{"formula": "B4C", "sg": "Cm", "xc": "G0W0 from r²SCAN, before the exciton", "computed band gap by G0W0, before the exciton [eV]": 4.04}
{"formula": "Cs2TeOF4", "sg": "Cmcm", "xc": "r²SCAN+rVV10", "computed band gap [eV]": 5.6}
{"formula": "Pr2Tb3Si4", "sg": "Pnma", "xc": "DFT (r2SCAN)", "mean energy of a set of vacancies [eV]": 1.51}
{"formula": "ScMgAl2", "sg": "P4/mmm", "case": "species: N2 O2", "xc": "DFT (r2SCAN)", "energy given off on taking up N2 [eV per molecule]": 6.86, "mass that the first step takes up as N2 [%]": 3.8, "energy given off on taking up O2 [eV per molecule]": 11.89, "mass that the first step takes up as O2 [%]": 13.0}
{"formula": "(1 0 0)-oriented Cd2ZnSe2S surface", "sg": "Cmc21", "xc": "r²SCAN+rVV10", "surface energy [J/m2]": 0.5}
{"formula": "Ca5Si3", "sg": "I4/mcm", "xc": "DFT (r2SCAN)", "energy of formation [eV/atom]": -0.6, "experiment": "formation enthalpy -442 kJ/mol (give or take 0.036, at 298 K, from vapour pressures by Knudsen effusion)"}
{"formula": "GeSi3O8", "sg": "P3221", "case": "fluorine interstitial defect (F_i)", "xc": "the study of a defect (r²SCAN, against HSE06's band edges)", "defect's formation energy in mid-gap, under the growth that favours it [eV]": 1.58}
{"formula": "yttrium molybdenum silicide (Y2Mo3Si4)", "sg": "P21/c", "case": "(0 1 1) surface plane", "xc": "DFT (r2SCAN)", "work function [eV]": 3.4}